Calculated properties

Stillinger-Weber (force field) predicts that CdHgZn2Te4 (Cm, monoclinic) has a V/N of 31 Å³/atom.

SevenNet-l3i5 (machine-learned potential) predicts that KLaZr2O6 (I-42m, tetragonal) (+1.2% biaxial strain in the (001) plane) has a V/N of 15 Å³/atom.

Measurements on MgTiO3 (R-3) find a volume of 10.25 Å³/atom (diffraction). PBEsol gives MgTiO3 (Pm-3m) a V/N of 11 Å³/atom.

PBEsol predicts that CdZn3O4 (P3m1, trigonal) has a V/N of 13 Å³/atom.

PET-OMat-S (machine-learned potential) predicts that In3P2As (C2221) has a V/N of 27 Å³/atom.

PBEsol gives Sn2ScTaO6 (Fm-3m, cubic) (at 20 GPa) a V/N of 12 Å³/atom.

PBE+D3(BJ) predicts that K8Te3Se (Pm-3m) has a V/N of 42 Å³/atom.

When Ba2In2O5 (Ima2) is measured, the volume is 16.97 Å³/atom (diffraction). MACE-MPA-0 (machine-learned potential) predicts that Ba2In2O5 (Pmm2, orthorhombic) has a V/N of 18 Å³/atom.

SevenNet-0 (machine-learned potential) gives Ir3NiSi4 (Pm, monoclinic) a V/N of 14 Å³/atom.

PBE gives GeSi3 (P-3m1) a V/N of 21 Å³/atom.

PBE gives LaSc3N4 (Pm-3m, cubic) (Imma order with 50% unlike pairs) a V/N of 14 Å³/atom.

PBEsol gives Ti2W2Cu (Cm, monoclinic) (-1% uniaxial strain along [010]) a V/N of 15 Å³/atom.

PBEsol gives Co3NiSi8 (Cmmm) a V/N of 13 Å³/atom.

PBE predicts that Er3CoSi3 (C2/m, monoclinic) has a V/N of 19 Å³/atom.

PBE predicts that CaCdZn (Ima2, orthorhombic) has a V/N of 24 Å³/atom.

GFN1-xTB (tight binding) predicts that WMo3S4Se4 (P3m1, trigonal) (+1.5% uniaxial strain along [11-20]) (remark: doubtful: it relaxed to a cell whose proportions differ from the given one's by over 8%) has a V/N of 19 Å³/atom.

PW91 gives Li2TiWO6 (R3, rhombohedral) (at 3 GPa) a V/N of 11 Å³/atom.

PBEsol predicts that MgPb (Pmma, orthorhombic) (+3% biaxial strain in the (001) plane) has a V/N of 26 Å³/atom.

EAM (force field) gives PtNiCu6 (P4/mmm, tetragonal) a V/N of 12 Å³/atom.

PET-OMat-S+D3(BJ) (machine-learned potential) gives BiSeS (C2/m, monoclinic) a V/N of 25 Å³/atom.

PBE+U gives Mg2CdZnO4 (P3m1) (at 6 GPa) a V/N of 13 Å³/atom.

Experiment gives unstrained In2O3 (R-3c) a volume of 12.61 Å³/atom (diffraction). CHGNet 0.3.0+D3(BJ) (machine-learned potential) gives Rh2O3(II)-type In2O3 (-1.2% uniaxial strain along [001]) a V/N of 13 Å³/atom.

PBE gives WHfO4 (P2/c, monoclinic) a V/N of 12 Å³/atom.

LDA predicts that GeBi2Sb2Se7 (P-3m1) has a V/N of 26 Å³/atom.

MACE-MPA-0 (machine-learned potential) gives NaFeAs (P4/nmm) (-1.2% biaxial strain in the (001) plane) a V/N of 16 Å³/atom.

In experiments on CO2 (Pa-3), the volume is 14.82 Å³/atom (150 K, diffraction). PET-OMAD-S (machine-learned potential) predicts that CO2 (C2221, orthorhombic) has a V/N of 8 Å³/atom.

revPBE+D3(BJ) gives MgS2 (R-3m, rhombohedral) a V/N of 20 Å³/atom.

PBE predicts that Sn2PbSi (Pmm2, orthorhombic) has a V/N of 34 Å³/atom.

revPBE+D3(BJ) predicts that CsBaSb4 (Pm, monoclinic) has a V/N of 38 Å³/atom.

PBE+D3(BJ) predicts that Ga8SeS7 (P3m1, trigonal) (at 0.5 GPa) has a V/N of 22 Å³/atom.

PET-OMAD-S (machine-learned potential) gives Na4PbO4 (P-1) a V/N of 16 Å³/atom.

PBEsol gives MgCdZn2Si2O8 (C2, monoclinic) a V/N of 12 Å³/atom.